## Zn₃Pt₆CoNi₂ (C2/m, no. 12), with the lattice vectors of Mg₃Pt₆CoNi₂
GAM results
remark: doubtful: it relaxed to a cell whose proportions differ from the given one's by over 8%
net magnetic moment μ: 0.4 Bohr magnetons per atom

## perovskite gadolinium scandium oxide, uniaxial [100] strain of +3%
r²SCAN results
net magnetic moment μ: 1.4 Bohr magnetons per atom

## RhNi₂Sn (P4/mmm, no. 123)
WC results
net magnetic moment μ: 0.1 Bohr magnetons per atom

## ZrCoNiSi₂ (I4̄m2, no. 119), uniaxial [001] strain of -2%
HSE06 results
net magnetic moment μ: 0.3 Bohr magnetons per atom

## Eu₃Mg₂Cu₂P₄ (P3̄m1, no. 164)
PBEsol results
net magnetic moment μ: 1.9 Bohr magnetons per atom

## Fe2As2O7 (C2/m)
PBEsol results
net magnetic moment μ: 0.7 Bohr magnetons per atom

## ilmenite-type nickel titanium trioxide, uniaxial [0001] strain of -0.5%
r²SCAN+rVV10 results
remark: not the ground state
net magnetic moment μ: 0.4 Bohr magnetons per atom
measured: unstrained NiTiO3 (R-3): saturation moment per atom = 0.446 μB (in a saturating field, 1.5 K, pulsed-field magnetisation)

## ZrTaFe₂ (P4/mmm, no. 123), with the lattice vectors of ZrTaRu₂
PBEsol results
net magnetic moment μ: 0.3 Bohr magnetons per atom

## FeTaF6 (Fm-3m), +2% uniaxial strain along [001]
r²SCAN+rVV10 results
net magnetic moment μ: 0.4 Bohr magnetons per atom

## CrTi₂SiC₄ (P3m1, no. 156)
PBEsol results
net magnetic moment μ: 0.2 Bohr magnetons per atom

## CaRhCoP₂ (I4̄m2, no. 119), sheared by +3% between the [110] and [001] axes
LDA results
net magnetic moment μ: 0.1 Bohr magnetons per atom

## R-phase bismuth iron oxide
LDA+U results
net magnetic moment μ: 0.0 Bohr magnetons per atom
measured: BiFeO3 (perovskite): saturation moment per atom = 0.01 μB (in a saturating field, 5 K, weak ferromagnetism of canted antiferromagnet, epitaxial film, SQUID magnetometry)

## Mn₂C (Pnnm, no. 58)
HSE06 results
remark: doubtful
net magnetic moment μ: 2.0 Bohr magnetons per atom

## FeMoAl (P3̄m1, no. 164)
LAK results
remark: not the ground state; doubtful
net magnetic moment μ: 0.7 Bohr magnetons per atom

## NiZrO3 (R-3)
r²SCAN results
net magnetic moment μ: 0.4 Bohr magnetons per atom

## FeB (Cmcm), +2.25% shear strain between [100] and [001]
r²SCAN+rVV10 results
net magnetic moment μ: 1.0 Bohr magnetons per atom
measured: unstrained FeB (FeB type, Pnma): saturation moment per atom = 0.56 μB (bulk magnetic measurements)

## VWS₂Te₂ (P3m1, no. 156)
r²SCAN+rVV10+SOC results
net magnetic moment μ: 0.2 Bohr magnetons per atom

## Mn₃BiI₃ (Pm, no. 6)
HSE12s results
remark: not the ground state; doubtful: it relaxed to a cell whose proportions differ from the given one's by over 8%
net magnetic moment μ: 2.1 Bohr magnetons per atom

## Mn₂CoZn (P4mm, no. 99), under an applied pressure of 10 GPa
LDA results
net magnetic moment μ: 1.3 Bohr magnetons per atom

## BaMn₂As₂O (P4/mmm, no. 123)
PBEsol results
net magnetic moment μ: 1.1 Bohr magnetons per atom

## Fe₂CoPt₆Ni₃ (C2/m, no. 12)
PBEsol+SOC results
net magnetic moment μ: 1.1 Bohr magnetons per atom

## ThSi2-type erbium disilicide
HISS results
remark: doubtful: it relaxed to a cell whose proportions differ from the given one's by over 8%
net magnetic moment μ: 0.7 Bohr magnetons per atom

## manganese aluminium boride MAB phase, (001) in-plane biaxial strain of +1%
r²SCAN+rVV10 results
net magnetic moment μ: 0.2 Bohr magnetons per atom

## SmSb2O4Br (P4/mmm)
HSE06 results
net magnetic moment μ: 0.6 Bohr magnetons per atom